DFT results

Compound, Symmetry, System, experimental value, Theory, Remark, Result
CdCoF4, Cmmm, -, -, RPBE, -, maximum local spin moment 2.714 μB
cubic RhKRbF₆, F4̄3m, -, -, DFT-PBE, -, maximum local spin moment 0.633 μB
rhombohedral Bi₂MnTe₄, R3̄m, "isolated sheet, layer number N = 1", -, rSCAN, -, maximum local spin moment 4.331 μB
beta-Mn2V2O7, C2/m, "(010) surface, 12.8 Å film", -, DFT-r2SCAN, -, maximum local spin moment 3.977 μB
SrCu3Sn4O12, Im-3, -, -, PBE+U, -, maximum local spin moment 0.671 μB
NiO, Fm-3m, -, "ordered moment 1.77 μB (rocksalt (cubic), antiferromagnetic, for Ni)", PW91, not the ground state; doubtful, maximum local spin moment 1.196 μB
B2 FeCo, -, -, "ordered moment 2.9 μB (for Fe, ordered alloy, neutron diffraction and magnetometer)", DFT-PBEsol, -, maximum local spin moment 2.764 μB
CrI₂Cl, -, isolated sheet, -, DFT-PBE, -, maximum local spin moment 2.976 μB
Sn2FeTaO6, Fm-3m, -, -, DFT-PBE, not the ground state, maximum local spin moment 3.978 μB; average DOS within approximately ±0.4 eV of the Fermi level 0.184 states/eV per atom; spin polarization near the Fermi level -5.25 %
orthorhombic NiMnF₄, Cmmm, -, -, DFT-PBEsol, not the ground state, maximum local spin moment 4.571 μB
4H-SiC, -, "neutral V_C defect (site 1 of 2), simulation box of 72 atoms", -, DFT-r2SCAN, -, maximum local spin moment 0.113 μB
CaCuF4, I4/mcm, -, -, DFT-PBE, -, maximum local spin moment 0.714 μB
(112̄0) rhombohedral CrNaSSe surface, R3m, 3.7 Å thin film, -, DFT (LDA), -, maximum local spin moment 2.913 μB
(112̄0) rhombohedral CrNaSe₂ surface, R3̄m, 7.4 Å thin film, -, DFT-PBEsol, -, maximum local spin moment 2.806 μB
(100) orthorhombic ScGdO₃ surface, -, 8.7 Å thin film, -, DFT-PBE, -, maximum local spin moment 6.802 μB
CdCl2-type MnCl₂, -, "isolated sheet, layer count 2", -, DFT-PBEsol, not the ground state, maximum local spin moment 4.375 μB
K5NaSb2O8, P2, "N substituting for O (site 2 of 4), 12.5% N", -, DFT-PBEsol, doubtful, maximum local spin moment 0.567 μB
NaBiF2Br2, P4mm, "neutral Na vacancy, under +2% of biaxial strain in the (001) plane, 24-atom cell", -, DFT-PBE, -, maximum local spin moment 0.129 μB
(001) rutile VO₂ surface, P4₂/mnm, 4.2 Å thin film, -, DFT-r2SCAN, -, maximum local spin moment 0.880 μB
monoclinic HfCrCuSe₄, P2/m, -, -, DFT-PBEsol, -, maximum local spin moment 2.822 μB
cubic CeB₆, Pm3̄m, -, "ordered moment 0.7 μB (CaB6 type, for Ce, 1.3 K)", DFT-PBEsol, -, maximum local spin moment 0.492 μB
orthorhombic VTaO₅, Pnma, "Sn_Ta defect, 1/4 substitution", -, SCAN, -, maximum local spin moment 0.235 μB
GaInSSe, -, "As_S defect in a sheet, 1/9 substitution", -, DFT-PBEsol, -, maximum local spin moment 0.172 μB
(112̄0) O3-type CrNaS₂ surface, -, 3.5 Å thin film, -, DFT-r2SCAN, -, maximum local spin moment 2.727 μB
monoclinic Sn₄VS₁₀, C2/m, "isolated sheet, layer number N = 1", -, PBE+D3(BJ), -, maximum local spin moment 0.901 μB
LiNbO3-type SnMnO₃, -, -, -, DFT-PBEsol, not the ground state, maximum local spin moment 4.305 μB
orthorhombic Cr₃InO₄Cl₄, Pmm2, "isolated sheet, layer count 2", -, r²SCANh, -, maximum local spin moment 2.511 μB
(100) orthorhombic Mn₂YGeC surface, Cmcm, 7.4 Å thin film, -, DFT-PBEsol, doubtful, maximum local spin moment 1.983 μB
hexagonal ordered W₀.₅Mo₀.₅S₂, P6̄m2, "Sb_Mo defect, doped with 25% antimony and biaxially strained by +2.25% in the (0001) plane", -, DFT-r2SCAN, -, maximum local spin moment 0.209 μB
rhombohedral AlFeBi₂O₆, R3, -, -, DFT-r2SCAN, not the ground state, maximum local spin moment 4.095 μB
In2Ga2Se3Te, P3m1, "Mn substituting for In (site 1 of 2), 1 in 8", -, PW91, -, maximum local spin moment 4.253 μB
rhombohedral CrBr₃, -, "isolated sheet, layer count 2", -, r²SCAN+rVV10, -, maximum local spin moment 3.043 μB